Sc5Ga3 (P63/mcm): theory against experiment

Lattice constant c. Calculations give 5.948 Å with GGA-PBE, 6.049 Å with vdW-DF2, 5.973 Å with PBE0, 5.914 Å with r2SCAN+D4, 5.826 Å with HSE06+D3, 5.897 Å with MS2, 6.001 Å with revPBE, 5.981 Å with HSE, 5.92 Å with optB88-vdW, 5.858 Å with GGA-PBEsol, 5.776 Å with DFT-LDA, 5.864 Å with vdW-DF-cx, 5.946 Å with r²SCAN and 5.836 Å with PBE+D3. Experiment gives 6.036 Å (Si3Mn5 type).

Formation energy. Calculations give -0.502 eV/atom with BEEF-vdW, with its ensemble's spread, -0.539 eV/atom with optB88-vdW, -0.502 eV/atom with BEEF-vdW, -0.597 eV/atom with r2SCANh, -0.526 eV/atom with PET-OMat (a learned potential that was trained on PBE), at its own relaxed structure and not DFT's, -0.589 eV/atom with PET-OMATPES (a learned potential that was trained on r2SCAN), at its own relaxed structure and not DFT's, -0.547 eV/atom with GGA-PBEsol, -0.582 eV/atom with PBE0, -0.539 eV/atom with AM05, -0.54 eV/atom with MACE-MPA-0 (a learned potential that was trained on PBE), at its own relaxed structure and not DFT's, -0.587 eV/atom with r²SCAN, -0.554 eV/atom with DFT-LDA, -0.581 eV/atom with HSE and -0.523 eV/atom with GGA-PBE. Measurements give -475 kJ/mol, or -0.616 eV per atom (formation enthalpy, give or take 0.021, by high-temperature direct synthesis calorimetry) and -475.2 kJ/mol, or -0.6156 eV/atom (formation enthalpy, powder, 298 K, direct synthesis calorimetry).

Lattice constant a. Calculations give 8.167 Å with LAK, 8.109 Å with GGA-PBE, 8.08 Å with r²SCAN, 8.036 Å with r2SCAN+D3, 8.169 Å with revPBE, 7.916 Å with DFT-LDA, 8.084 Å with PBE0, 7.991 Å with revPBE+D3, 8.054 Å with SCAN, 8.013 Å with GGA-PBEsol, 8.066 Å with HSE, 8.019 Å with HSEsol, 8.037 Å with vdW-DF3-opt2 and 8.047 Å with revTPSS. Measurements give 8.067 Å (Si3Mn5 type).